AgPtPS2 (P21/c, No. 14) / hybrid DFT (HSE06) / volume per atom 21 Å^3/atom
LaGe3 (Cmcm, No. 63) / r2SCAN+rVV10 / volume per atom 23 Å^3/atom
Zr3TeCl7 (P3m1, No. 156) / r2SCAN+rVV10 / volume per atom 28 Å^3/atom
Ca4ZrN4 (P-1, No. 2) / r2SCAN+rVV10 / volume per atom 17 Å^3/atom
Fe3Ga2AlSi3 (Cmcm), no spin / DFT (r2SCAN) / volume per atom 13 Å^3/atom
ZnRuO4 (P21/c, No. 14) / DFT (r2SCAN) / volume per atom 11 Å^3/atom
UCl4F (I4/m, No. 87) / r2SCAN+rVV10 / volume per atom 27 Å^3/atom
RbNb6S8 (P-3, No. 147) / DFT (r2SCAN) / volume per atom 19 Å^3/atom
Ga4SnBi2Te (I-42m, No. 121) / HSE06+D3 / volume per atom 30 Å^3/atom
GeVTe6 (C2/m, No. 12) / r2SCAN+rVV10 / volume per atom 30 Å^3/atom
Ca16RuSi7O32 (Cm, No. 8) / r2SCAN0 / volume per atom 14 Å^3/atom
YNb31N32 (Pm-3m, No. 221) / DFT (r2SCAN) / volume per atom 11 Å^3/atom
Cs3Hg2MnCl9 (R-3m, No. 166) / HSE06+D3 / volume per atom 29 Å^3/atom
ZrTi2Co3 (P4/mmm, No. 123) / DFT (r2SCAN) / volume per atom 14 Å^3/atom
La3AgSn3 (C2/m, No. 12) / DFT (r2SCAN) / volume per atom 30 Å^3/atom
tetragonal spinel lithium zinc niobate (P4322, No. 95) / hybrid DFT (HSE06) / volume per atom 11 Å^3/atom [experimental value: volume = 11.09 Å³/atom (diffraction)]